DFT results

BiKSe2 (R-3m, #166), r2SCAN+rVV10 optimized structure | an optimally tuned hybrid with spin-orbit coupling | calculated band gap 1.34 eV [experimental value: optical gap 1.09 eV (at room temperature, by diffuse reflectance, on a powder)]
ilmenite BiNaO3, at the r²SCAN equilibrium geometry | G0W0@r²SCAN | calculated band gap 3.03 eV [experimental value: band gap 2.6 eV]
Ga4SnS7 (Pc), on the r2SCAN structure | LC-ωPBE | calculated band gap 8.06 eV [experimental value: band gap 3.1 eV]
skutterudite RhAs3 | vdW-DF-cx | calculated band gap 0.00 eV
ulexite (NaCaB5O6(OH)6·5H2O) | rev-vdW-DF2 | calculated band gap 5.11 eV
CuP2 (P2_1/c, #14), at the r²SCAN equilibrium geometry | HLE17 | calculated band gap 1.27 eV [experimental value: band gap 1.55 eV (optical absorption edge at room temperature)]
tetragonal scheelite VBiO4 (I4_1/a, #88), at the r²SCAN equilibrium geometry | HSE06 | calculated band gap 3.29 eV
molybdite (MoO3), r2SCAN+rVV10 optimized structure | HSE06 with spin-orbit coupling | calculated band gap 3.28 eV [experimental value: band gap 2.9 eV (crystalline)]
cubic CoSe2 (Pa-3) | PBE+D3 | calculated band gap 0.00 eV [experimental value: band gap 0 eV (a metal, no gap)]
In2BaO4 (P2_1/c, #14), at the r²SCAN equilibrium geometry | an optimally tuned hybrid with spin-orbit coupling | calculated band gap 3.28 eV [experimental value: band gap 2.8 eV (monoclinic, powder, diffuse reflectance)]
AlNdO3 perovskite (R-3c, #167) | revPBE (remark: 4f levels left out) | calculated band gap 4.42 eV
ZnB12O24H10 (P2_1/c, #14), r2SCAN+rVV10 optimized structure | LC-ωPBE | calculated band gap 13.53 eV